| compound | symmetry | case | method | remark | result | lab value |
|---|---|---|---|---|---|---|
| lithium barium silver arsenide LiBa2AgAs2 | P-6m2 | - | r2SCAN+D3(BJ) | - | calculated band gap 0.74 eV | - |
| TlSe-type InGaTe2 | I4/mcm | - | HSE06 | - | volume 30.7 Å³ per atom | - |
| tantalum vanadium carbide Ta5VC3 | P3m1 | - | r²SCAN | - | phonon-limited resistivity at 300 K 22.0 μΩ cm | - |
| Rh4Bi4Se3S | R3 | -0.8% [11-20] uniaxial strain | PBEsol | - | volume 20.2 Å³ per atom | - |
| barium zirconium lead oxide Ba3Zr2PbO9 | P-3m1 | - | B1WC | - | calculated smallest direct gap 4.540 eV | - |
| yttrium rhodium nickel boride YRh2NiB | P4/mmm | uniaxial ε_[100] = +2%, ε_⊥ = 0 | HSE06 | - | calculated band gap 0.00 eV | - |
| strontium gallium aluminum sulfide SrGaAlS4 | P4/nbm | - | vdW-DF3-opt1 | - | formation energy -1.46 eV per atom | - |
| potassium indium iodide K2InI5 | C2 | - | PBEsol | - | bulk modulus 7 GPa | - |
| magnesium cadmium mercury telluride MgCd2Hg2Te5 | Imm2 | - | TM | doubtful: it includes the strain energy of another functional's geometry | formation energy -0.32 eV per atom | - |
| magnesium yttrium silver silicide MgYAg2Si2 | P-3m1 | - | PBEsol | - | density of states within about 0.2 eV of the Fermi level 0.313 states/eV per atom; shear modulus (Hill average) 46.49 GPa; Young's modulus (Hill average) 119.4 GPa; elastic constant C11 194.8 GPa; elastic constant C12 75.84 GPa; elastic constant C13 50.40 GPa | - |
| ordered Cd0.75Zn0.25Te | Pmm2 | - | PBEsol | doubtful | static dielectric constant 11.9 | - |
| SrAl2S4 | I422 | - | HSE06 | - | electron effective mass 0.54 electron masses | - |
| Zn2Si2PAs3 | C2 | +3% biaxial strain in the (001) plane | r2SCAN+D4 | without LO-TO splitting | highest zone-center phonon 427 cm⁻¹ | - |
| intermetallic Hf4RhIn | P4/mmm | - | r²SCAN | - | lattice constant a 3.251 Å; lattice constant c 11.57 Å; density 12.65 g/cm³; mean distance to the nearest neighbour 2.956 Å | - |
| CuPt-ordered In2PAs | R3m | - | r2SCAN+rVV10 | - | calculated smallest direct gap 0.448 eV | - |
| Li2MgZnN2 | R3m | - | LDA | - | formation energy -0.85 eV per atom | - |
| post-perovskite MgGeO3 | Cmcm | under biaxial strain of -1% in the (010) plane | rMS-RPBEl | - | calculated smallest direct gap 3.150 eV | unstrained MgGeO3 (Pbca): optical gap 5.68 eV (polycrystal, 295 K, diffuse reflectance) |
| ordered In0.75Ga0.25Sb | I-42m | - | MACE-MPA-0 (machine-learned potential) | - | elastic constant C44 28.31 GPa; Poisson's ratio (Hill average) 0.302; Vickers hardness (empirical estimate) 2.970 GPa; longitudinal speed of sound in a polycrystal 3.571 km/s; transverse speed of sound in a polycrystal 1.901 km/s; elastic Debye temperature 194.5 K | - |
| defect chalcopyrite ZnIn2Te4 | - | - | PBEsol | - | shear modulus (Hill average) 16.57 GPa; Young's modulus (Hill average) 41.81 GPa; elastic constant C11 43.40 GPa; elastic constant C12 24.11 GPa; elastic constant C13 21.45 GPa; elastic constant C33 42.77 GPa | - |
| intermetallic MgLaZn2Ga | I-4m2 | - | WC | - | formation energy -0.38 eV per atom | - |
| Cu3VO3Te | R3m | - | HSE06 | - | calculated smallest direct gap 2.941 eV | - |
| intermetallic Nb2VRh | P4/mmm | - | HSE06 | - | calculated band gap 0.00 eV | - |
| barium cadmium gold germanide Ba2Cd3AuGe4 | C222 | - | PET-MAD-S 1.6 (machine-learned potential) | - | bulk modulus 55 GPa | - |
| KGeSb | P63mc | - | PBEsol | - | bulk modulus 29 GPa | - |
| LaTaPO | P4/nmm | - | HSE06 | - | calculated band gap 0.00 eV | - |
| intermetallic Mg5GaSn | P4/mmm | - | PBEsol | - | lowest optical phonon at the zone centre (negative if imaginary) 77.85 cm⁻¹; resistivity from phonons at 300 K (in the basal plane) 17.06 μΩ cm; resistivity from phonons at 300 K (along c) 17.12 μΩ cm; electron-phonon coupling constant λ 0.406; electrons' mean free path at 300 K 10.77 nm | - |
| barium tin sulfide Ba2SnS3 | C2/c | - | AK13 | doubtful | hole mass (harmonic mean over directions) 1.498 m_e | - |
| zinc-blende BeSe | F-43m | +1% biaxial strain in the (001) plane | r²SCAN | - | static dielectric constant 7.5 | - |
| intermetallic LuRhPtAu | Pmmm | - | HSE06 | - | calculated band gap 0.00 eV | - |
| NbP4 | C2/c | - | PBEsol | - | elastic Debye temperature 487.1 K | - |
| intermetallic TiFe5 | F-43m | at 5 GPa | r²SCAN | doubtful | volume 12.4 Å³ per atom | - |
| yttrium zirconium phosphide Y2ZrP3 | Fmmm | - | HISS+SOC | - | volume 20.9 Å³ per atom | - |